Computed values

When CsCl-type ZrIr is calculated with OFR2, the average volume per atom is 17.6 Å3/atom. Measurements on it find a volume of 18.26 Å³/atom (diffraction).

When MgTa2O6 (P42/mnm) is calculated with RPBE, the average volume per atom is 12.0 Å3/atom. Experiment gives MgTa2O6 (P42/mnm) a volume of 11.38 Å³/atom (diffraction).